Calculated properties

Compound; Space group; expt.; Theory; Remark; Result
Ac3SbS3; R3c; -; r²SCAN+rVV10; -; "D_calc 7.43 g/cm3; decomposition energy (negative if stable) 45 meV/atom; cohesive energy Ec 5.57 eV atom⁻¹"
fourfold vacancy beside two Y in polar HfO2 at Δμ(O) = −2 eV; -; -; VASP (HSE06 single points, Freysoldt); Fermi level 2 eV below the conduction edge; ΔEf 2.30 eV
MgAl6C3O4; R3; -; a hybrid's calculation of manganese's light (HSE06 ΔSCF on r²SCAN+U's structure, scaled to measurement); -; Eem(Mn²⁺) 2.40 eV
hexagonal Mg2Ni; -; density = 3.43 g/cm³ (hexagonal, calculated from unit cell); r²SCAN; -; "D_calc 3.55 g/cm3; decomposition energy (negative if stable) -32 meV/atom; cohesive energy Ec 2.81 eV atom⁻¹; electronic density of states at the Fermi level N(EF) 0.47 per eV per atom"
CsHf2TiTe2(001) surface; P4/mmm; -; r²SCAN+rVV10; -; specific surface energy 0.27 J/m^2
Cs2LiInF6:Cr³⁺ at 3 GPa; -; -; our DFT code and PySCF (periodic CASCI); -; "position of the ²E level 1.930 eV; Franck–Condon excitation energy of the ⁴T_2 state 1.875 eV; emission energy 1.342 eV"
ZrTeSe(40-3) surface; C2/m; -; r²SCAN+rVV10; may be polar; specific surface energy 0.28 J/m^2
La5Sb3Br; P6_3/mcm; -; r²SCAN+rVV10; -; total magnetic moment per atom 0.00 μB/atom